1. CrO2 (#87): r2SCAN+rVV10 cell volume per atom 11.5 Å^3/atom [experiment: CrO2 (P42/mnm): volume 9.50 Å³/atom (diffraction)]
2. HgIBr (#36): r2SCAN+rVV10 bulk modulus B 11 GPa
3. PdNb2Te6 (#12): r2SCAN+rVV10 cell volume per atom 27.3 Å^3/atom
4. AlNa3F6 (#146): r2SCAN mass per unit volume 2.93 g/cc, energy relative to competing phases 14 meV atom⁻¹, E_coh per atom 4.60 eV atom⁻¹ [experiment: AlNa3F6 (cryolite, P21/c): density 3 g/cm³ (specific gravity)]
5. SnCuIr3Ta3NaGeSb2 (#160): r2SCAN heat of formation -0.45 eV atom⁻¹
6. indium β-alumina (Al11InO17): Boltzmann equation in r2SCAN Wigner coherence term as a fraction of the total lattice thermal conductivity at 300 K (r2SCAN, Boltzmann transport) 13.04 %, average relative linewidth ⟨Γ/ω⟩ at 300 K from the r2SCAN phonon Boltzmann equation 1.47 %
7. RbHf6C2N4F21 (#8): r2SCANh (remark: without LO-TO splitting) highest phonon wavenumber at q = 0 (without LO–TO splitting) 2241 cm^-1
8. ordered Cs2Hg0.5Cd0.5Sn (#84): an optimally tuned hybrid (PBE-based, with a spin-orbit correction) excess of the minimum direct energy gap over Eg as predicted by the optimally tuned hybrid 0.00 eV
9. Mg2DyS3 (#164): r2SCAN+rVV10 shear modulus μ 56 GPa, Young modulus 138 GPa
10. delafossite FeCuO2, temperature: 300: HSE06 (remark: without scattering by spins) HSE06 BTE lattice thermal conductivity κL in the best-conducting direction at 300 K 35.40 W/m·K, isotropic average of κl at 300 K in the absence of isotopic disorder (HSE06 Boltzmann transport calculation) 25.00 W/m·K, aa component of the lattice thermal conductivity tensor at 300 K (phonon Boltzmann equation, DFT-HSE06) 19.10 W/m·K, κ_lat along the b axis at 300 K from the phonon Boltzmann equation in HSE06 19.10 W/m·K, c-axis κl at T = 300 K obtained by solving the BTE at the HSE06 level 35.40 W/m·K [experiment: thermal conductivity 6 W/(m K) (304 K), thermal conductivity 8.6 W/(m K) (301 K)]
11. TiMn2O6 (#1): PBEsol+U, of the electrons alone, at long wavelengths n 2.898, Δn 0.551
12. MnSn2 (I4/mcm): r2SCAN bulk modulus B 56 GPa
13. AuPd2Ba2 (#64), spin-orbit: if heavy: Eliashberg theory (on r2SCAN's linear response, with PBEsol's spin-orbit correction) isotropic Eliashberg Tc (r2SCAN, SOC-corrected where applicable) 1.2 K, anisotropic Eliashberg Tc (r2SCAN, with any spin-orbit correction) 1.4 K, λep (r2SCAN, with any SOC correction) 0.62, logarithmic moment ω_log of the Eliashberg spectral function at the r2SCAN level, after any spin-orbit correction 6.5 meV, linear specific heat coefficient γel (r2SCAN, incl. any SOC correction) 12.40 mJ/(mol K²), r2SCAN London penetration depth λL in the clean limit, including any SOC correction 92 nm
14. BeGa2O4 (Pnma): r2SCAN percentage of the positive CTE contribution offset by negative-Grüneisen modes at 300 K (r2SCAN) 0.00 %, r2SCAN full-QHA average linear CTE at 300 K 6.9 ppm/°C
15. Ru3Ge4Sb3 (Im-3m), (211) surface: r2SCAN work function φ 4.58 eV
16. CaNaN (#62): HSE06 theoretical smallest direct band-gap energy Eg,dir 1.95 eV
17. Cu2Zn3As3O12 (#15): r2SCAN+U net magnetization 0.00 μB/atom
18. (11-20) PdTe surface (#160): r2SCAN surface energy 0.44 J/m^2
19. Sn3Li8Na4P (#221): r2SCAN smallest eigenvalue of the plasma frequency tensor 3.53 eV, second-largest principal plasma energy ħω_p as a fraction of the largest 1, solar-weighted absorptance of a planar surface 52 %, light transmittance τv of a layer of thickness 10 nm under daylight illumination 90 %, localised surface plasmon Q factor (−ε1/ε2) for 633 nm light 0.00, spectral reflectance at 633 nm 15 %
20. AlCo2B2 (#139): r2SCAN mass per unit volume 6.05 g/cc, E_coh per atom 5.26 eV atom⁻¹, DOS(EF) 0.488 per eV per atom
21. zinc-blende GaP (F-43m), (331) surface: r2SCAN (remark: may be polar) surface energy 1.23 J/m^2 [experiment: GaP (zinc-blende, F-43m): surface energy 1.9 J/m² ((110) face)]
22. NaN5 (C2/c): r2SCAN+rVV10 net magnetization 0.00 μB/atom
23. YTlS2 (#166), carriers: both: a thermal average over PBEsol's bands (fitted to HSE06's) conductivity effective mass of holes from the HSE06 band structure 0.344 m_e
24. Fe5F18 (#162), temperature: 300: Boltzmann equation in r2SCAN+U (remark: without scattering by spins) κl,avg at T = 300 K from r²SCAN+U 2.63 W/m·K, smallest principal value of the lattice thermal conductivity tensor at 300 K from the Boltzmann transport equation with r²SCAN+U 2.04 W/m·K, r2SCAN+U Boltzmann-transport phonon thermal conductivity anisotropy factor (highest/lowest direction) at T = 300 K 1.87
25. SrTe (#194): r2SCAN net magnetization 0.00 μB/atom
26. AlAcN2 (#19): r2SCAN maximum thickness-extensional electromechanical coupling k_t² 0.2 %, maximum longitudinal piezoelectric strain coefficient 1.9 pC/N, e33,max 0.25 C/m², maximum e31,f 0.52 C/m², maximum piezoelectric voltage constant g33 10.8 mV m/N, max. harvester FoM e31,f²/ε 1.2 GPa
27. Cu2RaO4 (#65): r2SCAN+U shear modulus μ 27 GPa, Young modulus 70 GPa
28. HfSnO4 (Pc): a fit to the RPA's screening (on r2SCAN's bands) inverse range of the dielectric screening 1.47 Å⁻¹
29. Ga4Zr3O12 (C2/m), temperature: 300: r2SCAN max. principal κL (300 K, BTE, r2SCAN) 9.71 W/m·K, directionally averaged lattice thermal conductivity κl at 300 K for a monoisotopic composition (Peierls–Boltzmann equation, r2SCAN) 6.78 W/m·K, Γ_4ph/Γ_total of heat-carrying phonons at 300 K (r2SCAN, BTE) 7.0 %, thermal-conductivity-weighted median phonon mean free path at 300 K from r2SCAN BTE calculations 35.8 nm, lattice contribution to the thermal conductivity along a at 300 K (Boltzmann transport, r2SCAN functional) 6.18 W/m·K, phonon thermal conductivity along b at 300 K from r²SCAN Boltzmann transport calculations 9.71 W/m·K
30. Sn2In2Pt15Th (#166): Meep, on r2SCAN contrast of the reticle's dense line/space pattern 95.3 %, reticle-induced offset in best focus between two pitches 5.5 nm
31. PdSi4O9N2 (#2): r2SCAN+rVV10 bulk modulus B 35 GPa
32. Ir2SrSb2 (#129): r2SCAN shear modulus μ 23 GPa, Young modulus 66 GPa